First-principles data

crystal & symmetry & case & theory & remark & formation energy from the elements [eV per atom] & experiment \\
\hline
ZrCu & Cmmm, orthorhombic & - & r²SCAN & doubtful: it includes the strain energy of another functional's geometry & -0.10 & - \\
KGaOTe & Pmm2, orthorhombic & - & LAK & doubtful: it includes the strain energy of another functional's geometry & -1.16 & - \\
Sc$_2$CoNiZn$_2$ & Pmma, orthorhombic & superlattice with a 1 + 1 repeat & WC & doubtful: it includes the strain energy of another functional's geometry & -0.42 & - \\
Sc$_2$Ru$_3$Co & R-3m, rhombohedral & - & BEEF-vdW & doubtful: it includes the strain energy of another functional's geometry & -0.34 & - \\
orthorhombic PtSi & Pnma, orthorhombic & - & r²SCAN & - & -0.69 & formation enthalpy -120 kJ/mol (298.15 K) \\
ceria (CeO2) & Fm-3m & - & r²SCAN+D3(BJ)-ATM & - & -3.74 & formation enthalpy -1089 kJ/mol, or -3.762 eV/atom (fluorite, 298 K) \\
AgAuAl$_2$ & Pm, monoclinic & superlattice with a 1 + 1 repeat & r²SCAN & - & -0.21 & - \\
HfZrNi2Si2Ge2 & Pmm2 & 1 + 1 superlattice & LDA & doubtful: it includes the strain energy of another functional's geometry & -0.67 & - \\
Zr$_2$Sn$_2$S$_5$Se$_2$Te & P3m1, trigonal & superlattice with a 4 + 4 repeat & rev-vdW-DF2 & - & -0.95 & - \\
HfZrB4 & P6/mmm & 1 + 1 superlattice & MS2 & doubtful: it includes the strain energy of another functional's geometry & -1.03 & - \\
W$_2$Pt$_2$AlCu & P2$_1$/m, monoclinic & superlattice with a 2 + 2 repeat & r²SCAN & - & -0.28 & - \\
2H-ScCuO$_2$ & P6$_3$/mmc, hexagonal & - & GGA-PBEsol & - & -2.44 & - \\
SrAgAu$_4$ & P-6m2, hexagonal & - & PET-MAD-S 1.6 (machine-learned potential) & - & -0.43 & - \\
Ge2Po2TeS & P-1 & 2 + 2 superlattice & rev-vdW-DF2 & - & -0.05 & - \\
CrAu$_5$ & Cmmm, orthorhombic & - & r²SCAN & - & -0.06 & - \\
Hf$_3$Zr$_3$CN & P3, trigonal & superlattice with a 1 + 1 repeat & MS-B86bl & doubtful: it includes the strain energy of another functional's geometry & -0.67 & - \\
Hf$_3$Sn & Pm-3n, cubic & - & GGA-PBEsol & - & -0.27 & - \\
Sn$_4$S$_4$Se$_3$Te & P3m1, trigonal & - & HSE06+D3(BJ) & doubtful: it includes the strain energy of another functional's geometry & -0.44 & - \\
Nb$_2$NiPt & P2/m, monoclinic & superlattice with a 4 + 4 repeat & r²SCAN & - & -0.39 & - \\
NbMoNi$_6$ & P-6m2, hexagonal & superlattice with a 1 + 1 repeat & r²SCAN & - & -0.14 & - \\
Mo2SiP & P21/c & 2 + 2 superlattice & PET-OMAD-S (machine-learned potential) & - & -0.50 & - \\
Y$_3$PTe$_2$ & P-3m1, trigonal & - & MACE-MPA-0 (machine-learned potential) & - & -1.50 & - \\
Hg2BiSbAs2 & Pc & 2 + 2 superlattice & OFR2 & doubtful: it includes the strain energy of another functional's geometry & 0.07 & - \\
HfW$_2$N & P4/nmm, tetragonal & - & r²SCAN & - & -0.89 & - \\
ZrNb2MoS8 & Cm & - & r²SCAN+D3(BJ) & - & -1.26 & - \\
USbAsO$_6$ & Cm, monoclinic & superlattice with a 1 + 1 repeat & rVV10 & - & -2.21 & - \\
VZnAlGa & I-4m2, tetragonal & superlattice with a 1 + 1 repeat & RPA@r²SCAN & - & -0.16 & - \\
TaNi & Pmma, orthorhombic & - & HSE06 & - & -0.08 & - \\
D023 ZrAl$_3$ & - & - & r²SCAN & - & -0.53 & formation enthalpy -206.4 kJ/mol (D023 tetragonal (tI16), 298 K, solution calorimetry in liquid Al) \\
Sc$_2$HfTl & P4/mmm, tetragonal & - & r²SCAN & - & -0.18 & - \\
PuIr3B2 & P6/mmm & - & LDA & doubtful: it includes the strain energy of another functional's geometry & -0.54 & - \\
Pd$_3$CuAgSb & Pmma, orthorhombic & superlattice with a 2 + 2 repeat & vdW-DF2 & doubtful: it includes the strain energy of another functional's geometry & 0.04 & - \\